| Compound | Space group | Case | Method | Calculated band gap [eV] | experimental value |
|---|---|---|---|---|---|
| rutile SnO2 | - | - | LDA (VWN) | 0.89 | band gap 3.8 eV (rutile, powder, UV-vis-NIR diffuse reflectance) |
| double perovskite MgLa2GeO6 | - | under 20 GPa pressure | PBE0 | 6.72 | - |
| orthorhombic silver indium fluoride Ag2InF5 | #71 | - | CAM-B3LYP | 5.99 | - |
| trigonal Mg3Cu3S4Te2 | #156 | under 2 GPa pressure | HSE06 hybrid DFT | 0.00 | - |
| stannite-type Cu2CdSnTe4 | - | uniaxially strained by +2.25% along [100] | DFT (PBEsol) | 0.00 | - |
| AgTl3As2Se2 | P-4m2 | - | r2SCAN+D3(BJ)-ATM | 0.00 | - |
| orthorhombic MgLuNO | #26 | fixed MgLaNO cell | DD-r2SCANH | 3.41 | - |
| triclinic Sn4SiGe3Se12 | #1 | - | DFT-LDA | 0.80 | - |
| rhombohedral calcium lanthanum niobium oxide Ca2LaNbO6 | #146 | ε_biax = +2% in the (0001) plane | WC | 3.73 | - |
| monoclinic Ni-Ag-Au compound Ni2AgAu | #10 | - | DFT (PBEsol) | 0.00 | - |
| monoclinic sodium nickel oxide NaNiO2 | #14 | +4.5% [100]/[010] shear strain | r2SCAN+rVV10 | 0.23 | - |
| V2Ir3Si | P4/mmm | - | HSE06 hybrid DFT | 0.00 | - |
| tetragonal calcium zinc gallium silicide CaZn2GaSi | #119 | fixed CaZn2AlSi cell | HSE06 hybrid DFT | 0.00 | - |
| trigonal barium lanthanum oxide BaLa2O3 | #164 | - | DFT-LDA | 0.00 | - |
| double perovskite Ba2ScNbO6 | #225 | - | DFT-LDA | 2.72 | - |
| hexagonal cesium lithium sulfide CsLiS | #194 | - | DSH | 4.37 | - |